Computed values

IrNiW₂ (Pmmm) by PET-OMat-S (machine-learned potential) → formation energy -0.1 eV per atom
Ti3Nb2N5 (R-3m) by LDA → formation energy -1.9 eV per atom
AsPRb₂V (Immm) by PBEsol → formation energy -0.1 eV per atom
GaAlAsSb (R3m) by PBEsol → formation energy -0.2 eV per atom
Fe₃Sn (Fm3̄m) by PBEsol → formation energy 0.0 eV per atom
Ta2RuCN2 (Cm) by MACE-MPA-0 (machine-learned potential) → formation energy -0.4 eV per atom
BaSrNb2O6 (P4/mmm) by LAK (remark: doubtful: it includes the strain energy of another functional's geometry) → formation energy -3.0 eV per atom
TaHf2Si3C6 (P3m1) by PBEsol → formation energy -0.1 eV per atom
Cd₃S₄TeZn₂ (I4̄m2) by PBEsol → formation energy -0.6 eV per atom
AgCd₄Ga₂Ir (R3m) by PBE (remark: doubtful: it includes the strain energy of another functional's geometry) → formation energy 0.0 eV per atom
ordered In₀.₅Ga₀.₅As (P3m1) by PW91 → formation energy -0.3 eV per atom
Ag₂CuSn (Pmn2₁) by PBE+D3 (remark: doubtful: it includes the strain energy of another functional's geometry) → formation energy 0.0 eV per atom
Al₄CoNi₃ (R3) by r2SCAN (remark: doubtful: it includes the strain energy of another functional's geometry) → formation energy -0.6 eV per atom
Ga2Al3P2As3 (R3m) by r2SCAN (remark: doubtful: it includes the strain energy of another functional's geometry) → formation energy -0.6 eV per atom
Si₄TiV₂Zr (Pmmm) by PBEsol → formation energy -0.5 eV per atom
BaSi₂ (P6/mmm) by TPSS → formation energy -0.4 eV per atom; vs experimental value: BaSi2 (Pnma): formation enthalpy -140 kJ/mol, or -0.484 eV/atom (powder, Knudsen effusion vapour pressures)
CdCl₂, free-standing 2D crystal by PBE → formation energy -1.1 eV per atom
AlAs₄In₄P (I4mm) by PBE → formation energy -0.1 eV per atom
ordered AlSe₀.₇₅S₀.₂₅ (P3m1) by PET-OMat-S+D3(BJ) (machine-learned potential) → formation energy -0.7 eV per atom
cubic ReO3 (Pm-3m), started as Im-3 by MACE-MPA-0 (machine-learned potential) → formation energy -1.8 eV per atom; vs experimental value: formation enthalpy -605 kJ/mol (298 K)
Ge₃Tb₃V₂ (Cmcm) by PBE → formation energy -0.6 eV per atom
ZrSi5C2Ge4 (Pm) by optB88-vdW → formation energy 0.1 eV per atom
Mo₄S₆SeTe (P3m1) by MACE-MPA-0 (machine-learned potential) (remark: doubtful: it includes the strain energy of another functional's geometry) → formation energy -0.7 eV per atom
InO₆Sc₃ (R3̄) by MACE-MPA-0 (machine-learned potential) → formation energy -3.2 eV per atom
Cs₂Se (P2₁/c) by PET-OMAD-S (machine-learned potential) → formation energy -1.1 eV per atom
Cr₂Eu₂MoSi₄ (P2₁/c) by PBE+U → formation energy -0.2 eV per atom
Al₃GaInN₅ (R3m) by LDA → formation energy -0.9 eV per atom
AsGaInSb (R3m) by PBEsol → formation energy -0.1 eV per atom
AsBaO₂Ta (P4/mmm) by TPSS → formation energy -1.9 eV per atom
BaO₃Ti (P6₃/mmc) by SevenNet-l3i5 (machine-learned potential) → formation energy -3.0 eV per atom; vs experimental value: BaO3Ti (P4mm): formation enthalpy -3.441 eV/atom (298 K, Barin's thermochemical tables)
Ir₄Li₂ScTa (R3̄m) by PBE → formation energy -0.6 eV per atom
MoReS₂Se₂ (P3m1) by rev-vdW-DF2 (remark: doubtful: it includes the strain energy of another functional's geometry) → formation energy -0.5 eV per atom